First-principles data

Q: What does MS2 give for hexagonal close-packed Tm (remark: 4f moments left out)?
A: The site-resolved spin magnetic moment of Tm is 0.00 μ_B.
As measured, it has an ordered moment of 7 μB (hexagonal, for Tm, neutron diffraction).

Task: estimate the G0W0@PBE result for β-Ga2Se3 (space group Cc) (geometry optimized with r2SCAN).
Answer: theoretical smallest direct gap 2.20 eV
As measured, Ga2Se3 (Cc) has a band gap of 1.98 eV (β, 300 K, electrical).

Task: estimate the G0W0@r²SCAN result for scheelite-type PbWO4 (geometry optimized with r2SCAN).
Answer: theoretical band-gap energy 5.15 eV
When it is measured, the optical gap is 3.8 eV (Urbach fit of room-temperature absorption edge).

Q: What does LAK give for celestine (SrSO4) (space group Pnma)?
A: The formation energy is -2.45 eV/atom.
Experiment gives SrSO4 (Pnma) a formation enthalpy of -1450 kJ/mol (at 298 K).

Task: estimate the LDA result for Pt3 Ta1 (space group P2_1/m).
Answer: unit-cell parameter a 4.840 Å, lattice parameter b 5.505 Å, c 9.220 Å and β 100.61 °

Task: estimate the r²SCAN result for Hg3 Se4 Tl2 (space group C2/c).
Answer: unit-cell parameter a 12.275 Å, lattice parameter b 6.965 Å, c 13.667 Å and β 115.53 °

Q: What does optB86b-vdW give for pyrite-type OsSe2?
A: The formation energy is -0.19 eV/atom.
Experimentally, it has a formation enthalpy of -120.1 kJ/mol (cubic, 298 K).

Task: estimate the BLYP result for BeAlSiO4(OH) (space group P21/c).
Answer: elastic stiffness constant C33 291 GPa, elastic stiffness constant C44 99.5 GPa and elastic stiffness constant C66 74.1 GPa